According to MACE-MPA-0 (machine-learned potential), Au2CdMnCl6 (R3) (remark: doubtful: it relaxed to a cell whose proportions differ from the given one's by over 8%) has a formation energy of -0.77 eV per atom.

At the PET-OMAD-S (machine-learned potential) level, Ti3Bi (P6_3/mmc) ((0001) biaxial strain, ε = -2%) shows an energy difference ΔE with respect to the unstrained lattice of 8.296 meV/atom and an average in-plane stress (tensile positive) of -3.936 GPa.

At the DFT-PBEsol level, yttrium oxide (Pccn) shows a formation energy of -3.51 eV per atom. Measurements on Y2O3 (Ia-3) find a formation enthalpy of -1905.3 kJ/mol (298 K).

At the rigid-ion Morse (force field) level, titanium orthosilicate (Pmc2_1) shows a G_VRH of 30.05 GPa and an isotropic Young's modulus in the Voigt–Reuss–Hill (VRH) scheme of 63.09 GPa.

According to DFT-PBEsol, GeSi3O8 (Immm) (at 4 GPa) has a calculated band-gap energy of 3.99 eV.

At the MACE-MPA-0 (machine-learned potential) level, Li2CeYSe4 (C2/m) shows an incompressibility of 29 GPa.

At the DFT-PBEsol level, Sr2TiNbO6 (P4/mmm) (+1.6% strain along [001], no Poisson relaxation) shows a calculated band-gap energy of 0.00 eV.

According to DFT-PBE, Ta2NiP2 (P63/mmc) has a lattice parameter along the a axis of 3.640 Å and a lattice constant c of 12.69 Å.

At the DFT-PBE level, MnFeGa2F10 (C2/m) ((001) biaxial strain, ε = -1.5%) shows a net spin moment of 0.64 Bohr magnetons per atom.

According to MACE-MPA-0 (machine-learned potential), Ga3P2As (I-4m2) has a G_VRH of 41.86 GPa, an isotropic Young's modulus in the Voigt–Reuss–Hill (VRH) scheme of 106.5 GPa, an elastic modulus C11 of 139.6 GPa, an elastic modulus C12 of 36.88 GPa, an elastic modulus C13 of 57.64 GPa and an elastic modulus C33 of 116.7 GPa.

At the DFT-PBEsol level, ordered W0.75Mo0.25S2 (P-6m2) (remark: doubtful: it includes the strain energy of another functional's geometry) shows a formation energy of -0.94 eV per atom.

According to DFT-PBE, CaCu5-type LaCo5 ((0001) biaxial strain, ε = -0.75%) has a net spin moment of 1.14 Bohr magnetons per atom. Experimentally, unstrained LaCo5 (P6/mmm) has a saturation moment per atom of 1.22 μB.

At the DFT-r2SCAN level, TiCoNi2Al2 (P3m1) shows an average DOS within approximately ±0.2 eV of the Fermi level of 0.746 states/eV per atom.

At the MEAM (force field) level, PdNi2 (Immm) (+0.75% strain applied along the [001] axis) shows an energy difference ΔE with respect to the unstrained lattice of 0.355 meV/atom and a uniaxial stress (tension positive) of 1.204 GPa.

At the DFT-r2SCAN level, SnC7 (P-43m) shows an incompressibility of 277 GPa.

According to DFT-r2SCAN, niobium pentoxide (P2/m) (-1% strain applied along the [010] axis) has a maximum first-shell O–neighbour separation r_max of 2.226 Å and an avg. transverse strain εT of 0.211 %.

At the BLYP level, fluorite hafnium oxide shows a V/N of 11.3 Å³/atom. In the lab, it shows a volume of 11.15 Å³/atom (diffraction).

At the DFT-PBEsol level, Ti2Ru4IrAl3 (P4mm) ((001) biaxial strain, ε = -2.4%) shows an εzz (z normal to the (001) plane) of 1.935 %.

According to DFT-PBE, NiCoIn (P6_3/mmc) has a V/N of 14.1 Å³/atom.

According to DFT-PBE, BaHfAl4 (F-43m) ((111) biaxial strain, ε = -1%) has an average DOS within approximately ±0.2 eV of the Fermi level of 0.720 states/eV per atom, an energy difference ΔE with respect to the unstrained lattice of 1.528 meV/atom and an average in-plane stress (tensile positive) of -1.116 GPa.

According to DFT-PBE, cubic lanthanum aluminate (Pm-3m) (+3% strain along [110], no Poisson relaxation) has a CBM effective mass of 0.58 m_e.

According to DFT-PBE, Ge2BiSb3Te8 (Cm) (at 1.5 GPa) has a V/N of 29.8 Å³/atom.

According to MACE-MPA-0 (machine-learned potential), Nb6PtAu (Pm-3) (-0.8% biaxial strain in the (001) plane) has a V/N of 17.5 Å³/atom.

According to B3LYP, omeiite (OsAs2) (Pnnm) has a calculated band-gap energy of 1.66 eV. Experiment gives it an optical gap of 0.9 eV (300 K, direct).